{"compound": "Al2InGaSe2S2", "space_group": "Cm", "system": "Cm configuration, 0% heteroatomic pairs", "method": "vdW-DF-C09", "computed band-gap energy [eV]": 1.52}
{"compound": "In3GaAs2Sb2", "space_group": "Fmm2", "system": "(001)-plane biaxial strain: -0.75%", "method": "WC", "computed band-gap energy [eV]": 0.00}
{"compound": "HfCr2N", "space_group": "Cm", "method": "HSE06", "remark": "doubtful", "computed band-gap energy [eV]": 0.00}
{"compound": "HfCo2P2", "space_group": "I4/mmm", "method": "HSE06", "computed band-gap energy [eV]": 0.00}
{"compound": "ZnCuAg3", "space_group": "Cm", "system": "keeping the ZnAuAg3 lattice", "method": "HSE06", "computed band-gap energy [eV]": 0.00}
{"compound": "Y3In3Se2S4", "space_group": "P1", "method": "GW (G0W0 from r2SCAN)", "computed band-gap energy [eV]": 1.39}
{"compound": "Ti6Mn5Al", "space_group": "Immm", "method": "PBEsol", "computed band-gap energy [eV]": 0.00}
{"compound": "C14H4F6N4", "space_group": "P-1", "method": "HSE06+D3(BJ)", "computed band-gap energy [eV]": 3.45}
{"compound": "Pb2YNbO6", "space_group": "C2/m", "method": "M06-SX", "computed band-gap energy [eV]": 3.30}
{"compound": "MgCu2O3", "space_group": "Cmmm", "method": "PBEsol+DMFT", "computed band-gap energy [eV]": 0.34, "measured": "MgCu2O3 (Pmmn): band gap = 1.0 eV"}
{"compound": "CsRbMgCrH6", "space_group": "P3m1", "system": "ferromagnetic (0001) sheets with alternating magnetization", "method": "PBEsol", "computed band-gap energy [eV]": 0.30}
{"compound": "ordered Sr0.25Ca0.75Cu", "space_group": "P3m1", "system": "+2% uniaxial deformation along [1-100], cell otherwise fixed", "method": "HSEsol", "computed band-gap energy [eV]": 0.00}
{"compound": "Zr2Ru3NiSi2Ge", "space_group": "Amm2", "method": "HSE06", "computed band-gap energy [eV]": 0.00}
{"compound": "NiCl3", "space_group": "R-3", "method": "rev-vdW-DF2", "computed band-gap energy [eV]": 0.00}
{"compound": "Zr2HfS2Se4", "space_group": "P3m1", "system": "ε_biax = +1.5% in the (0001) plane, all other strains zero", "method": "HSE06", "computed band-gap energy [eV]": 1.21}
{"compound": "C12H6Te6", "space_group": "C2/c", "method": "HSE06+D3(BJ)", "computed band-gap energy [eV]": 1.26}
{"compound": "Ba2MnZnO2SeS", "space_group": "P3m1", "method": "HSE06", "remark": "doubtful: two programs disagree under PBEsol", "computed band-gap energy [eV]": 1.99}
{"compound": "Mg3In2O6", "space_group": "R3m", "method": "LMBJ", "computed band-gap energy [eV]": 3.37}
{"compound": "Ca2LaYCu2Se6", "space_group": "Pm", "method": "HSE06", "computed band-gap energy [eV]": 1.43}
{"compound": "strontium hafnium selenide (SrHfSe3)", "space_group": "I4/mcm", "method": "HSE06", "computed band-gap energy [eV]": 1.45}
{"compound": "C9H8INO2S", "space_group": "P-1", "system": "at 1.5 GPa", "method": "vdW-DF-cx", "computed band-gap energy [eV]": 2.57}
{"compound": "barium tungstate (BaWO4)", "space_group": "Cmcm", "method": "r2SCAN50", "computed band-gap energy [eV]": 6.43}
{"compound": "NbRu2Al", "space_group": "Pm-3m", "method": "PBEsol", "computed band-gap energy [eV]": 0.00}
{"compound": "VPd3", "space_group": "Pm-3m", "system": "+1% biaxial strain in the (001) plane", "method": "AM05", "computed band-gap energy [eV]": 0.00}